Computed values

| Compound | Space group | Case | Method | Remark | Result | experiment |
|---|---|---|---|---|---|---|
| orthorhombic SnPb3STeSe2 | Pmm2, orthorhombic | - | PBEsol0 | - | calculated smallest direct gap 1.296 eV | - |
| tetragonal Ag9Au | P4/mmm, tetragonal | - | PET-OMat-S (machine-learned potential) | - | GH 21.63 GPa; Young's modulus E in the Hill approximation 60.14 GPa; C11 126.6 GPa; C12 62.26 GPa; C13 84.53 GPa; C33 107.0 GPa | - |
| NaSnBr3 | Cmc21 | - | r²SCAN | doubtful: it includes the strain energy of another functional's geometry | ΔEf -1.30 eV per atom | - |
| hexagonal ditungsten nitride | P63/mmc, hexagonal | - | HSE06 | - | DOS within ~0.2 eV of EF 0.404 states/eV per atom | - |
| Cd3ZnTe4 | R3m | - | BLYP | - | calculated bandgap energy 0.59 eV | - |
| tetragonal BaCuSn3 | I4mm, tetragonal | +1% biaxial strain in the (100) plane | HSE06 | - | calculated bandgap energy 0.00 eV | - |
| tetragonal CaPdAuGa2 | I-4m2, tetragonal | - | PBEsol | - | bulk modulus 82 GPa | - |
| hexagonal CsSrCO3F | P-6m2, hexagonal | +0.75% biaxial strain in the (11-20) plane | r²SCAN+D3(BJ)-ATM | - | wavenumber of the lowest-lying optical phonon at the Brillouin zone centre (negative if imaginary) 89.30 cm-1; one-third of the trace of the high-frequency dielectric tensor 2.444; mean long-wavelength refractive index 1.563 | - |
| hexagonal CaMgSn | P63mc, hexagonal | - | r²SCAN | - | ΔEf -0.60 eV per atom | - |
| monoclinic CsAgSn2O3 | C2, monoclinic | - | r²SCAN | without LO-TO splitting | top zone-centre optical mode 670 cm-1 | - |
| orthorhombic Ba2CaF6 | Immm, orthorhombic | - | r²SCAN | - | total (electronic + ionic) dielectric constant 8.9 | - |
| HgMn3S2Te2 | Cm | - | HSE06 | - | calculated bandgap energy 1.06 eV | - |
| Pd2SiGeS8 | P-1 | - | HSE06+D3(BJ) | - | harmonic average of the effective mass of holes over crystal directions 0.629 m₀; GH 37.08 GPa; Young's modulus E in the Hill approximation 90.95 GPa; ω_max(Γ) of the simulation cell 456.1 cm-1; E_mix (ref. PdSiS4 and PdGeS4, both C2/m) 1.896 meV atom⁻¹; ν (Hill average) 0.227 | - |
| KAuO2 | Cmcm | - | PBEsol | - | calculated bandgap energy 1.46 eV | - |
| monoclinic InSbS4 | C2/m, monoclinic | - | r²SCAN | - | V/N 24.2 A^3/atom | - |
| hexagonal MoCo3 | P63/mmc, hexagonal | on the lattice of MoRh3 | PET-OMat-S (machine-learned potential) | without LO-TO splitting | top zone-centre optical mode 175 cm-1 | - |
| cubic LiRu2Si | Fm-3m, cubic | - | PBEsol | - | V/N 11.9 A^3/atom | - |
| monoclinic Mg6Hf2ZrIn3 | C2/m, monoclinic | at 8 GPa | HSE06 | - | calculated bandgap energy 0.00 eV | - |
| cubic cobalt phosphosulfide | P213, cubic | - | PBEsol | - | one-third of the trace of the high-frequency dielectric tensor 20.63; mean long-wavelength refractive index 4.542; optical anisotropy Δn (ne − no) 0.000 | - |
| orthorhombic K5H4I | Immm, orthorhombic | - | PBEsol | doubtful | harmonic average of the effective mass of holes over crystal directions 3.927 m₀ | - |
| monoclinic Hf3TiO8 | C2/m, monoclinic | - | DD-RSH-CAM+SOC | - | calculated bandgap energy 5.56 eV | - |
| Sn3GeO8 | P-4m2 | at 5 GPa | r²SCAN | without LO-TO splitting | top zone-centre optical mode 825 cm-1 | - |
| tetragonal rutile tin dioxide | - | - | r²SCAN0 | - | V/N 11.8 A^3/atom | volume = 11.92 Å³/atom (diffraction) |
| rock-salt NaBr | Fm-3m | -2% uniaxial strain along [110] | r²SCAN | - | average electron effective mass 0.33 m₀ | - |
| trigonal In2AlPSb2 | P3m1, trigonal | - | PBEsol | - | C44 21.94 GPa; ν (Hill average) 0.292; Vickers hardness predicted by an empirical model 3.788 GPa; aggregate compressional wave velocity VP 4.143 km s⁻¹; polycrystalline transverse sound velocity 2.245 km s⁻¹; θD^el 241.3 K | - |
| tetragonal Mg2LaPtGa | I4mm, tetragonal | - | PET-MAD-S 1.6 (machine-learned potential) | - | C44 19.08 GPa; ν (Hill average) 0.375; aggregate compressional wave velocity VP 3.800 km s⁻¹; polycrystalline transverse sound velocity 1.702 km s⁻¹; θD^el 203.8 K | - |
| CaLa2InS | P4/mmm | - | HISS | - | V/N 32.4 A^3/atom | - |
| tetragonal Ag2AsPN4 | I-4, tetragonal | - | PBEsol | - | ΔEf 0.19 eV per atom | - |
| hexagonal MgPd2Ga | P63/mmc, hexagonal | - | r²SCAN | - | ρab (phonon-limited, 300 K) 8.013 μΩ cm; 300 K lattice-scattering resistivity along c 17.30 μΩ cm; electron-phonon coupling strength λ 0.364; electron MFP at 300 K 11.59 nm | - |
| tetragonal germania | - | +1.6% uniaxial strain along [001], other dimensions held | revPBE0 | - | calculated bandgap energy 4.16 eV | unstrained GeO2 (rutile, P42/mnm): band gap = 4.68 eV |
| trigonal TiSn3S3Se5 | P3m1, trigonal | - | HISS | - | calculated smallest direct gap 1.498 eV | - |
| Nb4Se7S | R3m | - | r²SCAN+D3(BJ) | - | DOS within ~0.4 eV of EF 0.659 states/eV per atom; ω_max(Γ) of the simulation cell 352.4 cm-1 | - |